Relaxed structures from a DFT study of interstitial Au in RuSi (P213)

They can include metastable forms and reference structures, such as a clean host or a free molecule. Learned potentials proposed many of the starting structures, and made any amorphous part.

A periodic cell (AuRu36Si36, charge +1), relaxed in r2SCAN with forces of up to 0.20 eV/Å left:
73
Lattice="0 -4.7051 -9.4102 -9.4102 0 4.7051 -4.7051 9.4102 0" pbc="T T T"
Si -2.028 -0.434 -8.942
Ru -5.28 2.928 -7.644
Si -2.809 -2.784 -7.468
Si -5.125 -4.375 -6.611
Si -5.128 0.434 -6.648
Si -5.138 5.077 -6.604
Ru -7.607 -0.55 -6.478
Ru -2.936 -0.557 -6.503
Ru -7.626 4.112 -6.497
Ru -6.501 -2.961 -5.334
Ru -1.832 -2.962 -5.275
Ru -6.498 1.783 -5.27
Ru -11.193 1.738 -5.21
Si -4.3 -1.974 -5.136
Si -4.29 2.731 -5.129
Si -9.009 2.761 -5.11
Si -9.172 -1.649 -4.932
Si -1.962 -0.572 -4.373
Si -6.634 -0.417 -4.298
Si -11.346 4.245 -4.262
Si -6.649 4.256 -4.301
Ru -8.865 5.225 -4.153
Ru -4.15 5.167 -4.205
Ru -8.854 -4.107 -4.094
Ru -4.147 0.51 -4.146
Ru -8.839 0.576 -4.118
Ru -5.348 -1.873 -2.966
Ru -9.968 2.878 -2.884
Ru -5.268 2.886 -2.924
Ru -5.227 7.356 -2.938
Ru -9.989 -1.761 -2.8
Si -12.179 1.914 -2.764
Si -7.468 1.958 -2.783
Si -2.86 1.995 -2.751
Si -7.512 6.605 -2.756
Si -7.506 -2.789 -2.725
Au -1.046 0.346 -2.326
Si -5.24 0.357 -2.008
Si -5.153 5.104 -1.958
Si -9.795 0.427 -1.888
Si -9.84 5.097 -1.946
Ru -7.594 -0.568 -1.787
Ru -12.314 4.103 -1.815
Ru -7.617 4.142 -1.801
Ru -2.938 4.17 -1.8
Ru -3.197 -0.67 -1.727
Ru -6.459 1.804 -0.616
Ru -11.225 6.449 -0.552
Ru -11.21 1.749 -0.54
Ru -6.562 6.49 -0.526
Si -4.36 7.452 -0.458
Si -8.988 -1.993 -0.412
Ru -1.911 1.888 -0.365
Si -4.248 2.732 -0.407
Si -9.042 2.794 -0.445
Si -9.067 7.379 -0.342
Si -6.586 -0.448 0.399
Si -11.366 4.252 0.388
Si -6.598 4.332 0.372
Si -6.703 8.995 0.396
Ru -8.711 0.589 0.489
Ru -4.218 0.501 0.62
Ru -8.859 5.213 0.575
Ru -4.179 5.285 0.56
Si -7.324 2.186 1.571
Ru -9.971 2.942 1.806
Ru -5.215 2.93 1.768
Ru -9.99 7.526 1.835
Si -12.197 6.532 1.943
Si -7.478 6.632 1.93
Si -9.84 5.13 2.776
Ru -12.265 8.719 2.94
Si -8.616 1.32 3.138

A periodic cell (AuRu36Si36, charge +1), relaxed in r2SCAN with forces of up to 0.19 eV/Å left:
73
Lattice="0 -4.7051 -9.4102 -9.4102 0 4.7051 -4.7051 9.4102 0" pbc="T T T"
Ru -5.367 2.861 -7.63
Si -2.793 -2.789 -7.484
Ru -5.171 -1.879 -7.496
Si -5.17 -4.265 -6.697
Si -5.163 5.1 -6.682
Ru -7.613 -0.57 -6.461
Ru -2.801 -0.563 -6.492
Ru -7.638 4.211 -6.475
Si -4.929 0.308 -6.393
Ru -6.569 -2.933 -5.284
Ru -1.796 -2.929 -5.284
Ru -11.219 1.794 -5.315
Ru -6.515 1.779 -5.256
Si -4.299 -1.97 -5.17
Si -9.013 -1.99 -5.144
Si -9.045 2.799 -5.104
Si -4.309 2.77 -5.126
Si -11.386 4.273 -4.359
Si -11.307 -0.421 -4.328
Si -6.691 -0.44 -4.27
Si -1.892 -0.388 -4.311
Si -6.662 4.3 -4.275
Ru -8.937 5.266 -4.262
Ru -8.888 -4.203 -4.188
Ru -4.116 0.543 -4.163
Ru -8.875 0.56 -4.171
Ru -4.127 5.256 -4.207
Ru -9.999 -1.854 -2.968
Ru -5.274 -1.821 -2.967
Ru -10.052 2.902 -2.972
Ru -5.253 7.619 -2.988
Ru -5.237 2.884 -2.942
Si -7.504 6.659 -2.899
Si -7.496 -2.815 -2.823
Si -7.503 1.957 -2.813
Si -2.756 1.978 -2.826
Si -12.182 1.953 -2.749
Ru -7.817 4.237 -2.058
Si -5.09 5.21 -2.084
Si -5.095 0.342 -1.997
Si -9.835 0.396 -1.978
Si -9.949 5.12 -2.045
Ru -7.667 -0.657 -1.853
Ru -2.896 -0.565 -1.859
Ru -12.375 4.136 -1.829
Ru -2.912 4.158 -1.804
Ru -6.53 1.511 -0.658
Ru -6.501 6.591 -0.694
Ru -11.185 1.824 -0.566
Ru -1.792 1.775 -0.625
Ru -11.204 6.463 -0.598
Si -9.025 -1.969 -0.481
Si -4.176 2.589 -0.452
Si -8.958 2.812 -0.468
Si -9.009 7.459 -0.467
Si -4.283 7.492 -0.45
Au -6.143 3.908 -0.31
Si -6.608 8.982 0.341
Si -6.724 -0.559 0.359
Si -11.331 4.28 0.367
Ru -4.092 0.476 0.514
Ru -8.858 0.574 0.494
Ru -8.803 5.297 0.567
Ru -4.048 5.316 0.602
Si -6.388 5.368 1.324
Ru -9.948 2.926 1.762
Ru -10.022 7.602 1.781
Si -7.449 1.963 1.869
Si -12.213 6.636 1.91
Si -7.812 6.839 2.12
Si -9.827 0.414 2.696
Si -9.839 5.096 2.761
Ru -12.344 8.859 2.855

A periodic cell (AuRu36Si36, charge +2, atomic moments summing to 1 μB), relaxed in r2SCAN with forces of up to 0.18 eV/Å left:
73
Lattice="0 -4.7051 -9.4102 -9.4102 0 4.7051 -4.7051 9.4102 0" pbc="T T T"
Au -2.206 -0.966 -9.091
Ru -5.391 2.904 -7.624
Si -2.775 -2.825 -7.463
Si -3.222 2.091 -7.301
Si -5.143 -4.31 -6.701
Si -5.204 0.362 -6.656
Si -5.156 5.131 -6.683
Ru -7.676 -0.584 -6.483
Ru -2.955 -0.581 -6.477
Ru -7.653 4.152 -6.532
Ru -11.204 1.799 -5.371
Ru -6.524 -2.947 -5.315
Ru -1.849 -2.95 -5.261
Ru -6.558 1.769 -5.293
Si -4.338 -1.989 -5.154
Si -9.005 2.755 -5.171
Si -9.046 -2.006 -5.12
Si -4.379 2.798 -5.104
Si -11.337 4.278 -4.355
Si -6.627 -0.457 -4.316
Si -2 -0.472 -4.283
Si -6.692 4.258 -4.331
Ru -8.83 -4.238 -4.207
Ru -4.179 0.548 -4.199
Ru -8.883 5.226 -4.186
Ru -4.218 5.221 -4.218
Ru -8.818 0.532 -4.085
Si -10.966 0.838 -3.266
Ru -5.286 -1.864 -2.964
Ru -10.019 2.931 -2.951
Ru -5.274 7.574 -2.962
Si -2.78 1.901 -2.851
Ru -5.326 2.882 -2.945
Si -7.479 -2.834 -2.794
Ru -9.798 -1.936 -2.789
Si -7.49 1.927 -2.776
Si -7.497 6.593 -2.825
Si -5.136 0.374 -1.992
Ru -2.963 4.163 -2.037
Si -9.841 5.122 -1.965
Si -5.192 5.097 -1.996
Ru -2.957 -0.645 -1.867
Ru -7.491 -0.605 -1.767
Ru -7.657 4.128 -1.827
Ru -12.354 4.168 -1.793
Si -9.623 0.164 -1.624
Ru -1.766 1.532 -0.712
Ru -11.201 1.743 -0.623
Ru -6.516 1.776 -0.589
Ru -11.206 6.453 -0.571
Ru -6.549 6.477 -0.608
Si -4.357 2.772 -0.518
Si -9.02 7.426 -0.467
Si -4.357 7.497 -0.467
Si -8.965 -2.039 -0.447
Si -9.008 2.745 -0.45
Si -6.725 8.889 0.343
Si -6.593 -0.424 0.417
Si -11.361 4.26 0.402
Si -6.666 4.278 0.376
Ru -4.156 0.561 0.494
Ru -8.861 5.218 0.538
Ru -4.263 5.345 0.52
Ru -8.82 0.52 0.552
Ru -9.964 2.844 1.731
Ru -9.959 7.576 1.743
Ru -5.306 2.901 1.756
Si -12.19 6.601 1.833
Si -7.485 1.944 1.909
Si -7.563 6.614 1.935
Si -9.769 0.317 2.702
Si -9.888 5.056 2.724
Ru -12.29 8.797 2.851

A periodic cell (AuRu36Si36, charge +2, net moment 1 μB), relaxed in HSE06 with forces of up to 0.32 eV/Å left:
73
Lattice="0 -4.7051 -9.4102 -9.4102 0 4.7051 -4.7051 9.4102 0" pbc="T T T"
Ru -5.262 2.884 -7.629
Si -2.83 -2.804 -7.449
Si -5.027 -4.396 -6.747
Si -5.143 0.378 -6.674
Si -5.148 5.079 -6.667
Ru -7.573 -0.495 -6.598
Ru -2.946 -0.582 -6.459
Ru -7.581 4.111 -6.517
Ru -6.254 -3.124 -5.421
Ru -1.783 -2.948 -5.265
Ru -11.19 1.801 -5.276
Ru -6.439 1.852 -5.294
Si -4.235 -2.01 -5.1
Si -9.003 2.831 -5.104
Si -4.265 2.754 -5.079
Si -1.925 -0.44 -4.279
Si -11.33 4.231 -4.349
Si -6.6 4.266 -4.298
Ru -8.856 -4.263 -4.179
Au -7.898 -1.726 -4.221
Si -6.381 -0.084 -4.177
Si -11.428 -0.295 -4.141
Ru -4.113 0.537 -4.124
Ru -8.897 0.685 -4.134
Ru -8.77 5.202 -4.133
Ru -4.129 5.244 -4.099
Ru -5.266 -1.888 -2.913
Ru -10.105 -1.831 -2.866
Ru -10.006 2.923 -2.898
Ru -5.245 2.893 -2.894
Ru -5.267 7.6 -2.924
Si -2.778 1.92 -2.783
Si -7.451 6.597 -2.766
Si -12.194 1.934 -2.743
Si -7.47 1.954 -2.724
Si -7.472 -3.072 -2.481
Si -5.107 0.329 -1.893
Si -9.826 0.385 -1.902
Si -9.771 5.091 -1.934
Si -5.085 5.085 -1.914
Ru -2.922 -0.632 -1.809
Ru -12.342 4.095 -1.756
Ru -7.59 4.107 -1.776
Ru -7.631 -0.587 -1.721
Ru -2.861 4.118 -1.74
Ru -6.482 1.742 -0.569
Ru -1.85 1.666 -0.62
Ru -11.203 1.755 -0.561
Ru -6.468 6.462 -0.579
Ru -11.168 6.432 -0.487
Si -9.023 -1.968 -0.388
Si -8.989 2.739 -0.448
Si -4.288 2.718 -0.445
Si -8.978 7.436 -0.438
Si -4.294 7.478 -0.432
Si -6.656 -0.426 0.44
Si -11.365 4.253 0.425
Si -6.626 4.269 0.409
Si -6.631 8.918 0.385
Ru -4.12 0.514 0.518
Ru -8.816 5.266 0.518
Ru -8.839 0.575 0.58
Ru -4.143 5.278 0.567
Ru -9.974 2.912 1.726
Ru -5.232 2.888 1.723
Ru -9.949 7.583 1.762
Si -7.439 1.937 1.941
Si -12.171 6.621 1.942
Si -7.433 6.619 1.905
Si -9.801 5.266 2.64
Si -9.787 0.371 2.773
Ru -12.309 8.788 2.869
Si -9.722 3.268 3.971

A periodic cell (AuRu36Si36, charge +1), relaxed in HSE06 with forces of up to 0.30 eV/Å left:
73
Lattice="0 -4.7051 -9.4102 -9.4102 0 4.7051 -4.7051 9.4102 0" pbc="T T T"
Ru -5.268 2.87 -7.625
Si -2.829 -2.795 -7.455
Si -5.021 -4.402 -6.746
Si -5.149 0.373 -6.673
Si -5.154 5.082 -6.688
Ru -7.561 -0.492 -6.604
Ru -2.951 -0.573 -6.455
Ru -7.58 4.108 -6.517
Ru -6.25 -3.124 -5.434
Ru -1.78 -2.949 -5.274
Ru -11.187 1.804 -5.279
Ru -6.443 1.857 -5.282
Si -4.241 -2.007 -5.107
Si -9.001 2.827 -5.095
Si -4.272 2.757 -5.076
Si -11.341 4.239 -4.353
Si -1.927 -0.434 -4.282
Si -6.594 4.271 -4.305
Ru -8.863 -4.282 -4.174
Au -7.892 -1.749 -4.222
Si -6.392 -0.091 -4.181
Si -11.427 -0.285 -4.144
Ru -4.118 0.538 -4.118
Ru -8.896 0.682 -4.116
Ru -8.763 5.205 -4.135
Ru -4.132 5.245 -4.103
Ru -5.268 -1.892 -2.913
Ru -10.122 -1.793 -2.873
Ru -10.011 2.933 -2.901
Ru -5.245 2.895 -2.888
Ru -5.268 7.606 -2.929
Si -2.78 1.924 -2.784
Si -7.445 6.598 -2.772
Si -12.201 1.942 -2.744
Si -7.463 1.954 -2.727
Si -7.472 -3.08 -2.479
Si -5.11 0.323 -1.893
Si -9.824 0.396 -1.905
Si -9.769 5.095 -1.936
Si -5.082 5.085 -1.915
Ru -2.925 -0.636 -1.806
Ru -12.345 4.093 -1.751
Ru -7.59 4.104 -1.778
Ru -7.632 -0.59 -1.721
Ru -2.857 4.124 -1.742
Ru -6.478 1.741 -0.57
Ru -1.864 1.666 -0.623
Ru -11.205 1.76 -0.557
Ru -6.467 6.458 -0.584
Ru -11.167 6.429 -0.485
Si -9.024 -1.968 -0.39
Si -8.988 2.739 -0.447
Si -4.287 2.716 -0.445
Si -8.978 7.434 -0.436
Si -4.293 7.476 -0.421
Si -6.657 -0.427 0.44
Si -11.366 4.254 0.429
Si -6.623 4.267 0.407
Si -6.625 8.921 0.385
Ru -4.121 0.506 0.519
Ru -8.815 5.265 0.516
Ru -8.841 0.578 0.579
Ru -4.142 5.275 0.564
Ru -9.97 2.915 1.732
Ru -5.227 2.882 1.72
Ru -9.948 7.578 1.763
Si -7.437 1.937 1.942
Si -12.171 6.62 1.943
Si -7.433 6.612 1.912
Si -9.778 5.263 2.655
Si -9.776 0.377 2.785
Ru -12.308 8.784 2.862
Si -9.722 3.254 3.984

A periodic cell (AuRu36Si36, net moment 1 μB), relaxed in HSE06 with forces of up to 0.26 eV/Å left:
73
Lattice="0 -4.7051 -9.4102 -9.4102 0 4.7051 -4.7051 9.4102 0" pbc="T T T"
Ru -5.258 2.899 -7.664
Si -2.821 -2.776 -7.459
Si -5.012 -4.398 -6.744
Si -5.135 0.374 -6.666
Si -5.182 5.082 -6.701
Ru -7.571 -0.523 -6.598
Ru -2.933 -0.57 -6.461
Ru -7.573 4.12 -6.532
Ru -6.281 -3.135 -5.467
Si -9.499 -1.658 -5.397
Ru -1.787 -2.94 -5.27
Ru -11.198 1.803 -5.29
Ru -6.417 1.873 -5.326
Si -4.266 -1.988 -5.109
Si -9.006 2.83 -5.124
Si -4.261 2.773 -5.096
Si -11.349 4.252 -4.356
Si -1.915 -0.422 -4.296
Si -6.604 4.278 -4.319
Ru -8.857 -4.213 -4.206
Si -11.373 -0.337 -4.242
Ru -8.888 0.706 -4.158
Au -7.706 -1.669 -4.101
Ru -4.096 0.558 -4.123
Ru -8.77 5.215 -4.145
Ru -4.143 5.261 -4.133
Si -6.373 0.094 -3.98
Ru -5.202 -1.87 -2.88
Ru -10.104 -1.835 -2.895
Ru -10.009 2.945 -2.919
Ru -5.271 2.899 -2.907
Ru -5.269 7.609 -2.935
Si -12.183 1.932 -2.766
Si -2.785 1.956 -2.799
Si -7.457 6.617 -2.776
Si -7.516 1.979 -2.69
Si -7.657 -3.04 -2.358
Si -9.787 5.121 -1.958
Si -9.807 0.383 -1.942
Si -5.102 5.095 -1.943
Ru -2.899 -0.613 -1.794
Si -5.066 0.354 -1.839
Ru -12.343 4.103 -1.776
Ru -7.606 4.13 -1.781
Ru -2.901 4.146 -1.78
Ru -7.546 -0.524 -1.668
Ru -1.874 1.72 -0.645
Ru -11.187 1.77 -0.581
Ru -6.461 6.463 -0.59
Ru -6.466 1.798 -0.546
Ru -11.158 6.421 -0.482
Si -9.042 -1.921 -0.404
Si -8.995 2.769 -0.43
Si -4.277 2.751 -0.436
Si -8.971 7.427 -0.444
Si -4.28 7.466 -0.439
Si -11.373 4.262 0.423
Si -6.619 4.279 0.412
Si -6.616 8.96 0.375
Si -6.632 -0.394 0.473
Ru -4.114 0.524 0.525
Ru -8.81 5.266 0.534
Ru -8.838 0.593 0.579
Ru -4.122 5.273 0.562
Ru -9.987 2.928 1.738
Ru -5.208 2.901 1.732
Ru -9.94 7.579 1.762
Si -7.42 1.947 1.914
Si -12.165 6.62 1.929
Si -7.428 6.618 1.9
Si -9.775 5.205 2.71
Si -9.792 0.381 2.771
Ru -12.316 8.787 2.855

A periodic cell (AuRu36Si36, charge -1), relaxed in HSE06 with forces of up to 0.18 eV/Å left:
73
Lattice="0 -4.7051 -9.4102 -9.4102 0 4.7051 -4.7051 9.4102 0" pbc="T T T"
Ru -5.263 2.882 -7.653
Si -2.843 -2.811 -7.454
Si -5.032 -4.404 -6.746
Si -5.164 0.371 -6.672
Si -5.167 5.094 -6.705
Ru -7.517 -0.526 -6.615
Ru -7.59 4.11 -6.529
Ru -2.954 -0.581 -6.45
Ru -6.261 -3.123 -5.436
Ru -11.208 1.827 -5.282
Ru -6.405 1.904 -5.275
Ru -1.796 -2.957 -5.245
Si -4.245 -2.014 -5.103
Si -8.996 2.827 -5.094
Si -4.257 2.765 -5.068
Si -11.34 4.243 -4.359
Si -1.927 -0.436 -4.286
Si -6.595 4.256 -4.308
Ru -8.84 -4.277 -4.2
Au -7.882 -1.712 -4.19
Si -6.399 -0.044 -4.178
Si -11.395 -0.278 -4.138
Ru -4.114 0.542 -4.115
Ru -8.95 0.695 -4.144
Ru -8.768 5.196 -4.124
Ru -4.139 5.253 -4.103
Ru -10.156 -1.879 -2.872
Ru -5.266 -1.891 -2.919
Ru -10.02 2.942 -2.904
Ru -5.242 2.894 -2.869
Ru -5.265 7.61 -2.936
Si -2.786 1.941 -2.795
Si -7.445 6.593 -2.773
Si -7.467 1.938 -2.735
Si -12.209 1.95 -2.744
Si -7.512 -3.065 -2.453
Si -5.116 0.322 -1.889
Si -9.816 0.354 -1.928
Si -9.771 5.1 -1.93
Si -5.08 5.085 -1.916
Ru -2.931 -0.652 -1.809
Ru -7.596 4.098 -1.772
Ru -7.57 -0.55 -1.711
Ru -12.352 4.102 -1.74
Ru -2.861 4.144 -1.737
Ru -1.894 1.662 -0.651
Ru -11.198 1.749 -0.578
Ru -6.473 1.764 -0.557
Ru -6.46 6.45 -0.589
Ru -11.17 6.42 -0.478
Si -9.033 -1.957 -0.431
Si -8.998 2.742 -0.44
Si -4.272 2.709 -0.449
Si -8.98 7.42 -0.436
Si -4.282 7.475 -0.43
Si -6.65 -0.421 0.443
Si -11.374 4.261 0.438
Si -6.613 4.259 0.412
Si -6.63 8.923 0.375
Ru -4.133 0.487 0.516
Ru -8.803 5.262 0.532
Ru -8.837 0.582 0.577
Ru -4.134 5.272 0.572
Ru -9.994 2.925 1.737
Ru -5.202 2.87 1.718
Ru -9.949 7.572 1.767
Si -7.426 1.935 1.931
Si -12.171 6.622 1.937
Si -7.412 6.603 1.923
Si -9.747 5.252 2.702
Si -9.777 0.38 2.787
Ru -12.313 8.793 2.847
Si -9.719 3.213 4.006

A periodic cell (AuRu36Si36, charge +2, net moment 1 μB), relaxed in DD-RSH-CAM:
73
Lattice="0 -4.7051 -9.4102 -9.4102 0 4.7051 -4.7051 9.4102 0" pbc="T T T"
Ru -5.26 2.875 -7.627
Si -2.835 -2.804 -7.444
Si -5.028 -4.395 -6.748
Si -5.146 0.381 -6.673
Si -5.149 5.08 -6.669
Ru -7.565 -0.496 -6.608
Ru -2.944 -0.575 -6.458
Ru -7.574 4.119 -6.522
Ru -6.257 -3.121 -5.424
Ru -1.791 -2.945 -5.251
Ru -11.2 1.81 -5.273
Ru -6.438 1.863 -5.29
Si -4.237 -2.002 -5.099
Si -9.004 2.837 -5.105
Si -4.264 2.756 -5.077
Si -1.922 -0.444 -4.277
Si -11.334 4.232 -4.348
Si -6.597 4.262 -4.293
Ru -8.858 -4.275 -4.189
Au -7.9 -1.728 -4.222
Si -6.382 -0.074 -4.169
Si -11.421 -0.294 -4.13
Ru -4.111 0.537 -4.127
Ru -8.911 0.693 -4.146
Ru -8.774 5.199 -4.133
Ru -4.136 5.241 -4.104
Ru -10.114 -1.852 -2.853
Ru -5.265 -1.895 -2.911
Ru -10.009 2.923 -2.894
Ru -5.244 2.884 -2.882
Ru -5.265 7.593 -2.921
Si -2.778 1.922 -2.784
Si -7.456 6.593 -2.765
Si -12.196 1.931 -2.742
Si -7.473 1.947 -2.724
Si -7.476 -3.075 -2.474
Si -5.107 0.334 -1.892
Si -9.822 0.376 -1.912
Si -9.774 5.091 -1.932
Si -5.082 5.084 -1.915
Ru -2.919 -0.63 -1.813
Ru -12.339 4.095 -1.753
Ru -7.584 4.108 -1.779
Ru -7.605 -0.579 -1.721
Ru -2.847 4.13 -1.742
Ru -1.859 1.665 -0.621
Ru -11.202 1.751 -0.561
Ru -6.485 1.75 -0.558
Ru -6.471 6.463 -0.578
Si -8.988 2.74 -0.454
Ru -11.17 6.432 -0.479
Si -9.022 -1.964 -0.398
Si -4.282 2.724 -0.45
Si -8.978 7.436 -0.44
Si -4.294 7.481 -0.435
Si -6.652 -0.428 0.442
Si -11.366 4.251 0.428
Si -6.623 4.268 0.412
Si -6.627 8.916 0.387
Ru -4.123 0.511 0.513
Ru -8.818 5.261 0.514
Ru -8.841 0.571 0.572
Ru -4.144 5.276 0.561
Ru -9.971 2.907 1.724
Ru -5.224 2.887 1.723
Ru -9.941 7.58 1.768
Si -7.441 1.937 1.938
Si -12.171 6.617 1.938
Si -7.434 6.617 1.907
Si -9.802 5.269 2.641
Si -9.788 0.374 2.771
Ru -12.308 8.79 2.86
Si -9.733 3.272 3.971

A periodic cell (AuRu36Si36, charge +1), relaxed in DD-RSH-CAM:
73
Lattice="0 -4.7051 -9.4102 -9.4102 0 4.7051 -4.7051 9.4102 0" pbc="T T T"
Ru -5.267 2.866 -7.626
Si -2.835 -2.797 -7.452
Si -5.022 -4.4 -6.746
Si -5.151 0.375 -6.671
Si -5.153 5.081 -6.684
Ru -7.555 -0.49 -6.613
Ru -2.948 -0.567 -6.454
Ru -7.574 4.118 -6.523
Ru -6.254 -3.121 -5.431
Ru -1.787 -2.944 -5.263
Ru -11.194 1.814 -5.273
Ru -6.441 1.871 -5.28
Si -4.241 -2.004 -5.106
Si -8.998 2.831 -5.096
Si -4.271 2.76 -5.073
Si -11.341 4.238 -4.351
Si -1.925 -0.437 -4.278
Si -6.591 4.266 -4.301
Ru -8.864 -4.286 -4.186
Au -7.896 -1.747 -4.231
Si -6.391 -0.079 -4.176
Si -11.422 -0.283 -4.133
Ru -4.117 0.537 -4.122
Ru -8.91 0.685 -4.123
Ru -8.765 5.201 -4.136
Ru -4.139 5.242 -4.111
Ru -5.267 -1.9 -2.913
Ru -10.125 -1.822 -2.863
Ru -10.013 2.931 -2.896
Ru -5.245 2.879 -2.874
Ru -5.266 7.598 -2.925
Si -2.781 1.926 -2.785
Si -7.448 6.594 -2.771
Si -12.202 1.939 -2.742
Si -7.467 1.949 -2.726
Si -7.475 -3.08 -2.475
Si -5.113 0.326 -1.891
Si -9.822 0.386 -1.907
Si -9.77 5.094 -1.933
Si -5.078 5.081 -1.916
Ru -2.924 -0.636 -1.811
Ru -12.341 4.096 -1.751
Ru -7.585 4.106 -1.781
Ru -7.61 -0.582 -1.723
Ru -2.836 4.141 -1.743
Ru -6.482 1.75 -0.556
Ru -1.872 1.66 -0.622
Ru -11.205 1.756 -0.557
Ru -6.469 6.458 -0.584
Si -8.987 2.74 -0.452
Si -4.281 2.723 -0.451
Ru -11.168 6.433 -0.478
Si -9.02 -1.966 -0.397
Si -8.977 7.434 -0.437
Si -4.294 7.478 -0.425
Si -6.654 -0.428 0.441
Si -11.367 4.255 0.432
Si -6.62 4.266 0.408
Si -6.626 8.916 0.384
Ru -4.126 0.505 0.514
Ru -8.816 5.262 0.513
Ru -8.845 0.574 0.573
Ru -4.143 5.273 0.559
Ru -9.968 2.909 1.728
Ru -5.22 2.879 1.72
Ru -9.939 7.576 1.769
Si -7.441 1.939 1.94
Si -12.17 6.615 1.939
Si -7.432 6.613 1.912
Si -9.78 5.268 2.654
Si -9.779 0.376 2.781
Ru -12.306 8.787 2.855
Si -9.74 3.261 3.979

A periodic cell (AuRu36Si36, net moment 1 μB), relaxed in DD-RSH-CAM:
73
Lattice="0 -4.7051 -9.4102 -9.4102 0 4.7051 -4.7051 9.4102 0" pbc="T T T"
Ru -5.255 2.894 -7.664
Si -2.823 -2.777 -7.459
Si -5.011 -4.4 -6.747
Si -5.136 0.377 -6.666
Si -5.182 5.083 -6.702
Ru -7.565 -0.522 -6.605
Ru -2.929 -0.563 -6.462
Ru -7.567 4.126 -6.539
Ru -6.278 -3.138 -5.465
Si -9.511 -1.65 -5.4
Ru -1.795 -2.937 -5.263
Ru -11.203 1.811 -5.285
Ru -6.42 1.882 -5.326
Si -4.264 -1.984 -5.108
Si -9.005 2.832 -5.125
Si -4.262 2.776 -5.093
Si -11.35 4.248 -4.354
Si -1.912 -0.424 -4.293
Si -6.599 4.273 -4.317
Ru -8.858 -4.215 -4.219
Si -11.371 -0.337 -4.236
Ru -8.897 0.704 -4.161
Au -7.702 -1.669 -4.109
Ru -4.092 0.556 -4.129
Ru -8.77 5.209 -4.147
Ru -4.153 5.261 -4.143
Si -6.368 0.106 -3.974
Ru -5.2 -1.878 -2.881
Ru -10.1 -1.846 -2.885
Ru -10.008 2.942 -2.912
Ru -5.273 2.883 -2.895
Ru -5.267 7.602 -2.931
Si -12.186 1.931 -2.765
Si -2.787 1.958 -2.798
Si -7.459 6.614 -2.776
Si -7.521 1.978 -2.688
Si -7.662 -3.041 -2.351
Si -9.789 5.123 -1.956
Si -9.811 0.382 -1.94
Si -5.1 5.091 -1.946
Ru -2.896 -0.611 -1.798
Si -5.067 0.356 -1.837
Ru -12.338 4.105 -1.777
Ru -7.599 4.132 -1.786
Ru -2.888 4.159 -1.781
Ru -7.541 -0.51 -1.674
Ru -1.883 1.718 -0.64
Ru -11.19 1.772 -0.579
Ru -6.464 6.464 -0.588
Ru -6.472 1.803 -0.534
Ru -11.161 6.425 -0.472
Si -9.041 -1.917 -0.404
Si -8.995 2.771 -0.433
Si -4.275 2.754 -0.441
Si -8.97 7.426 -0.446
Si -4.281 7.469 -0.443
Si -11.376 4.262 0.425
Si -6.615 4.277 0.413
Si -6.616 8.955 0.375
Si -6.633 -0.397 0.474
Ru -4.119 0.519 0.52
Ru -8.811 5.261 0.529
Ru -8.844 0.591 0.575
Ru -4.124 5.271 0.557
Ru -9.986 2.924 1.736
Ru -5.199 2.898 1.735
Ru -9.934 7.574 1.768
Si -7.422 1.947 1.913
Si -12.167 6.616 1.927
Si -7.427 6.617 1.897
Si -9.777 5.208 2.711
Si -9.793 0.382 2.771
Ru -12.314 8.788 2.848

A periodic cell (AuRu36Si36, charge -1), relaxed in DD-RSH-CAM with forces of up to 0.15 eV/Å left:
73
Lattice="0 -4.7051 -9.4102 -9.4102 0 4.7051 -4.7051 9.4102 0" pbc="T T T"
Ru -5.257 2.875 -7.649
Si -2.844 -2.81 -7.455
Si -5.031 -4.405 -6.753
Si -5.166 0.373 -6.67
Si -5.162 5.096 -6.7
Ru -7.507 -0.52 -6.623
Ru -2.951 -0.57 -6.451
Ru -7.585 4.122 -6.538
Ru -6.251 -3.132 -5.439
Ru -11.212 1.833 -5.273
Ru -6.417 1.912 -5.274
Ru -1.803 -2.948 -5.241
Si -4.24 -2.011 -5.102
Si -8.997 2.835 -5.1
Si -4.259 2.769 -5.067
Si -11.34 4.238 -4.353
Si -1.923 -0.437 -4.284
Si -6.592 4.252 -4.307
Ru -8.844 -4.286 -4.204
Au -7.876 -1.726 -4.207
Si -6.395 -0.041 -4.173
Ru -8.956 0.695 -4.154
Si -11.401 -0.276 -4.134
Ru -4.114 0.542 -4.122
Ru -8.769 5.189 -4.127
Ru -4.152 5.25 -4.114
Ru -10.146 -1.873 -2.859
Ru -5.26 -1.897 -2.918
Ru -10.014 2.935 -2.894
Ru -5.238 2.877 -2.858
Ru -5.263 7.603 -2.93
Si -2.788 1.94 -2.792
Si -7.448 6.59 -2.772
Si -12.21 1.947 -2.744
Si -7.467 1.934 -2.734
Si -7.508 -3.066 -2.446
Si -5.12 0.325 -1.891
Si -9.822 0.365 -1.923
Si -9.771 5.102 -1.925
Si -5.08 5.081 -1.918
Ru -2.93 -0.65 -1.814
Ru -7.588 4.1 -1.776
Ru -7.574 -0.533 -1.722
Ru -12.347 4.106 -1.741
Ru -2.845 4.159 -1.741
Ru -1.901 1.657 -0.638
Ru -11.203 1.752 -0.574
Ru -6.464 6.455 -0.585
Ru -6.479 1.766 -0.546
Si -4.268 2.712 -0.455
Ru -11.174 6.425 -0.462
Si -9.026 -1.953 -0.424
Si -8.996 2.744 -0.442
Si -8.981 7.42 -0.437
Si -4.283 7.477 -0.434
Si -6.651 -0.427 0.443
Si -11.376 4.259 0.441
Si -6.606 4.258 0.41
Si -6.633 8.916 0.378
Ru -4.141 0.484 0.508
Ru -8.801 5.256 0.523
Ru -8.844 0.577 0.573
Ru -4.141 5.271 0.565
Ru -9.995 2.919 1.737
Ru -5.195 2.866 1.718
Ru -9.943 7.566 1.775
Si -7.43 1.935 1.929
Si -12.171 6.615 1.937
Si -7.413 6.603 1.92
Si -9.749 5.253 2.697
Si -9.779 0.381 2.79
Ru -12.311 8.794 2.841
Si -9.734 3.222 4.004
